TaPd3 [Pmmn] by MACE-MPA-0 (machine-learned potential) => enthalpy of formation -0.5 eV per atom [lab value: TaPd3 (I4/mmm): formation enthalpy = -144.4 kJ/mol (direct synthesis calorimetry at 1473 K)]
Pd1 Si2 Zr2 [C2/m] by BEEF-vdW => N(E) within ~0.4 eV of EF 0.628 states/eV per atom
Al2 Ga2 N3 P1 [P3m1], at a pressure of 5 GPa by DFT (r2SCAN) => cell parameter a 3.264 Å, c-axis length 10.80 Å, crystallographic density Dx 4.439 g/cm³, mean nearest-neighbour distance 1.963 Å, average P-site bond length (4 nearest neighbors) 2.227 Å
Au1 Cu2 In1 Sn2 [P-4m2] by DFT (PBEsol) => enthalpy of formation 0.0 eV per atom